DFT results

Formula; Space group; System; Method; Remark; Result; observed
Li2SSc2Te3; C2, no. 5; cell parameters taken from Li2In2STe3; optB88-vdW; -; calculated energy band gap 1.6 eV; -
B2C2Ca; I4/mcm, no. 140; -; PET-MAD-S 1.6 (machine-learned potential); -; V/N 11 Å³ per atom; -
BrClGeH2O2Sr; Cm, no. 8; -; DFT (PBEsol); -; "frequency of the lowest Γ-point optical mode (negative values denote imaginary frequencies) -149.8 cm⁻¹; average ε∞ 4.112; polarization-averaged long-wavelength refractive index 2.028"; -
C4GeHf2Ti; P3m1, no. 156; -; MACE-MPA-0+D3(BJ) (machine-learned potential); doubtful: it relaxed to a cell whose proportions differ from the given one's by over 8%; "isotropic shear modulus μ (Hill approximation) 36.15 GPa; E_Hill 99.27 GPa; second-order elastic constant C11 237.2 GPa; second-order elastic constant C12 176.0 GPa; second-order elastic constant C13 105.4 GPa; second-order elastic constant C33 110.3 GPa"; -
Al2At3; I4_1/amd, no. 141; -; DFT (r2SCAN); -; V/N 38 Å³ per atom; -
Au2Ga; P6_3/mmc, no. 194; -; PET-OMat-S (machine-learned potential); -; V/N 20 Å³ per atom; Au2Ga (Cmc21): volume = 16.81 Å³/atom (diffraction)
Cu2GaPd; P4/mmm, no. 123; -; MACE-MPA-0 (machine-learned potential); -; V/N 13 Å³ per atom; -
BrF2K3; Immm, no. 71; uniaxially strained by +3% along [100]; r2SCAN+rVV10; -; "E_strain 1.479 meV/atom; σ (uniaxial, tension positive) 0.637 GPa"; -